PBEsol run on Sc2TeSe (P63/mmc) finished: mean atomic volume = 21.7 A^3/atom
LDA run on In2GaAlP4 (Cm) finished: mean atomic volume = 22.5 A^3/atom
PET-OMat-S (machine-learned potential) run on WC-type MoN (P-6m2) finished: mean atomic volume = 10.2 A^3/atom; vs lab value: MoN (P63mc): volume = 10.01 Å³/atom (diffraction)
PET-OMAD-S (machine-learned potential) run on BaSb (P-6m2) finished: mean atomic volume = 41.4 A^3/atom
BEEF-vdW run on orthorhombic Mg4Sc4ZnCu (Cmmm) finished: mean atomic volume = 21.3 A^3/atom
r²SCAN run on triclinic Li2ScTlS2Se2 (P1) finished: mean atomic volume = 25.1 A^3/atom
HISS run on Hf6ZrTiRh4 (I4mm) finished: mean atomic volume = 18.2 A^3/atom
r²SCAN+rVV10 run on trigonal CsK2ScP2O8 (P-3m1), +2.4% uniaxial strain parallel to [11-20] finished: mean atomic volume = 14.6 A^3/atom; vs lab value: unstrained CsK2ScP2O8 (P-3m1): volume = 14.72 Å³/atom (293 K, diffraction)
LDA run on In2AlPAs2 (Cm) finished: mean atomic volume = 24.8 A^3/atom
HISS+SOC run on rhombohedral CdGaAsSe (R3m) finished: mean atomic volume = 25.1 A^3/atom
MACE-MPA-0+D3(BJ) (machine-learned potential) run on rhombohedral MgIn2SiO6 (R3) finished: mean atomic volume = 10.5 A^3/atom
r²SCAN run on orthorhombic La2OS2 (Ibam) finished: mean atomic volume = 22.6 A^3/atom